Calculated properties

Crystal	Space group	Case	Theory	Remark	Result	measured
3R-MoS2	R3m	at 6 GPa	WC	-	calculated band gap 0.4 eV	-
W<sub>2</sub>Co<sub>3</sub>Ag	R-3m	-	optB88-vdW	-	magnetic moment per atom 0.5 μB per atom	-
CdGeBr<sub>6</sub>	R3	-	PBE+D3(BJ)	-	calculated smallest direct gap 1.415 eV	-
LaCo2B2	I4/mmm	+1.6% biaxial strain in the (001) plane	revTPSS	-	calculated band gap 0.0 eV	unstrained LaCo2B2 (I4/mmm): band gap 0 eV (metallic, no gap)
wurtzite AlN	P63mc	-	DFT (PBEsol)	without LO-TO splitting	highest phonon wavenumber at q = 0 (without LO–TO splitting) 714 cm-1	AlN (F-43m): highest zone-centre phonon 646 cm⁻¹ (film, infrared spectroscopic ellipsometry)
CuTi	Cmcm	on the lattice of CuZr	AM05	doubtful	mean carrier speed at the Fermi energy 1.655 10⁵ m/s	-
C	R-3m	+1% uniaxial strain along [11-20], other dimensions held	GFN1-xTB (tight binding)	-	calculated band gap 0.0 eV	unstrained C (phase not stated): band gap 5.4 eV
Mg<sub>5</sub>In<sub>2</sub>	C2/m	-	DFT (PBEsol)	-	mean atomic volume 23 Å3/atom	-
SbB<sub>7</sub>N<sub>8</sub>	Amm2	-	rev-vdW-DF2	-	formation energy from the elements -0.7 eV/atom	-
MnFeAu<sub>2</sub>	Pmmm	-	DFT (PBE)	-	magnetic moment per atom 0.0 μB per atom	-
ordered Ge<sub>0.25</sub>Si<sub>0.75</sub>O<sub>2</sub>	Immm	at 6 GPa	DFT (PBEsol)	-	lattice parameter a 5.441 Å; lattice constant b 5.942 Å; c-axis lattice parameter 5.987 Å; theoretical density 4.888 g cm⁻³; average nearest-neighbor distance 1.771 Å; shortest center-to-vertex distance in the O coordination polyhedron 1.755 Å	-
WMo3Se8	Pmm2	-	r2SCAN+rVV10	doubtful: it includes the strain energy of another functional's geometry	formation energy from the elements -0.7 eV/atom	-